First-principles data

The (001) surface of SnS2 (space group Fd-3m) (7.9 Å film) was studied in DFT-LDA, where its ionization potential equals 6.13 eV. As measured, SnS2 (2H polytype, hexagonal layered, P-3m1) has an ionisation energy of 6.44 eV (single crystal, (001) face, 300 K, XPS valence band and secondary electron cut-off).
Br substituting for Se in a sheet of WSSe (1 in 12) was studied in DFT-LDA (remark: doubtful), where its work function Φ equals 4.39 eV.
Within PET-OMat-S (machine-learned potential), Cs2NaBr3 (space group P-3m1) is found to have a cell volume per atom of 41.9 Å³/atom.
Within GGA-PBEsol, the (010) facet of PdNiGeSi (space group Pmc21) (11.8 Å thick film) is found to have an average nearest-neighbor distance of 2.349 Å, an extent of the slab's atomic coordinates along the surface normal of 10.64 Å and a minimum nearest-neighbour distance of 2.281 Å.
Within revPBE, the (100) facet of Al3PAs2 (space group I-4m2) (8.0 Å thick film) is found to have a calculated smallest valence-to-conduction band gap at the same k-point of 1.714 eV.
TaVN (space group P4/nmm) was studied in SCAN, where its DOS within ~0.4 eV of E_F equals 0.460 states/eV per atom.
Within DFT-LDA, Bi substituting for Se (next to 3 Pt) in Sn2PtS4Se2 (space group P3m1) (1 in 8) (remark: doubtful: it includes the strain energy of another functional's geometry) is found to have a ΔE_sub of 0.77 eV.
Within r2SCAN0, a bismuth-for-lead substitution (site 1 of 3) in Pb3GeSi3C5 (space group P3m1) (on 1 of 9 sublattice sites) (remark: doubtful) is found to have a total magnetic moment per cell of 0.999 μB.
TlBiSeTe (space group R3m) was studied in optB88-vdW, where its calculated smallest valence-to-conduction band gap at the same k-point equals 0.290 eV.
Within GGA-PBE, TiNbC2 (space group R-3m) (remark: doubtful: it includes the strain energy of another functional's geometry) is found to have a ΔE_f of -0.77 eV/atom.
The (11-20) surface of BeZnO2 (space group P3m1) (4.5 Å film) was studied in rSCAN (remark: doubtful: it includes the strain energy of another functional's geometry), where its surface energy γ equals 0.96 J/m^2.
Within DFT-LDA, SiC3 (space group Cc) is found to have a cell volume per atom of 7.2 Å³/atom.
The (100) surface of Mn2AlAs (space group P21) (14.1 Å film) was studied in GGA-PBE, where its average nearest-neighbor distance equals 2.418 Å, its extent of the slab's atomic coordinates along the surface normal equals 13.40 Å and its minimum nearest-neighbour distance equals 2.351 Å.
Within r2SCAN+D3(BJ), CdI2-type MgI2 (space group P-3m1) is found to have a lattice parameter a of 4.154 Å, a unit cell dimension c of 6.903 Å, a density of 4.478 g/cm3, an average nearest-neighbor distance of 2.920 Å and an average spacing between adjacent layers of 6.903 Å. In the lab, it shows a = 4.14, c = 6.9 Å (CdI2 type) and a density of 4.43 g/cm³ (observed density).
The (11-20) facet of HgMg3S2Se2 (space group P3m1) (4.1 Å thick film) was studied in r²SCAN, where its E_vac − E_CBM equals 3.34 eV.
F substituting for O in RhO2 (space group P42/mnm) (1 in 16) was studied in optB88-vdW, where its DOS within ~0.4 eV of E_F equals 0.569 states/eV per atom.